Ge8SSe7 [Pm] was studied in rev-vdW-DF2, where its calculated energy gap equals 0.7 eV.

TiZr2HfO8 [No. 121] was studied in HSE, where its calculated energy gap equals 5.1 eV.

NbTaAl2Ca4O12 [No. 139] was studied in HSE06@PBE, where its calculated energy gap equals 3.3 eV.

MoWS3Te [No. 156] (-3% biaxial strain parallel to (0001)) was studied in HSE, where its calculated energy gap equals 1.0 eV.

Within MS2, Al2PAs [R3m] is found to have a calculated energy gap of 1.7 eV.

Within HSE06@PBE, Ag2CO3 [No. 194] (same cell size and shape as Na2CO3) is found to have a calculated energy gap of 2.0 eV. When unstrained Ag2CO3 (monoclinic, P21/m) is measured, the band gap is 2.5 eV.

SnS2 [No. 122] (+2.4% biaxial strain in (001), no Poisson relaxation) was studied in WC, where its calculated energy gap equals 1.8 eV. In experiments on unstrained SnS2 (CdI2 type, berndtite, P-3m1), the band gap is 2.2 eV.

Within GW (G₀W₀@PBE), orthorhombic TiBaO3 is found to have a calculated energy gap of 3.7 eV. In experiments on TiBaO3 (P4mm), the band gap is 3.55 eV (polycrystal, optical band gap).

tetragonal HfO2 (-1.5% biaxial strain parallel to (110)) was studied in GW (G₀W₀@LDA), where its calculated energy gap equals 6.4 eV. In the lab, unstrained HfO2 (phase not stated) shows a band gap of 5.8 eV.

Within HSE, SnSi3O8 [Immm] is found to have a calculated energy gap of 5.7 eV.

Within HSE06@PBE, Ba2BiTaO6 [Amm2] is found to have a calculated energy gap of 1.4 eV. In experiments on Ba2BiTaO6 (R-3), the band gap is 3.2 eV (film, 40 nm, optical absorption).

beta-InSe [P63/mmc] was studied in PBE+D3(BJ), where its calculated energy gap equals 0.4 eV. In the lab, it shows a band gap of 1.34 eV (as the energy of the lowest free exciton, at 17 K, by optical absorption, on a single crystal).

Within r2SCANh, ZrHf3O8 [No. 12] (-3% biaxial strain parallel to (001)) is found to have a calculated energy gap of 5.4 eV.

Within GGA-PBEsol, Ti3HfLa4O14 [No. 166] is found to have a calculated energy gap of 2.9 eV.

Within LDA, ZrHfN2 [No. 187] (-1.6% biaxial strain parallel to (0001)) is found to have a calculated energy gap of 0.0 eV.

Pb2ZrTiO6 [R3m] was studied in GW (G₀W₀@PBE), where its calculated energy gap equals 3.8 eV.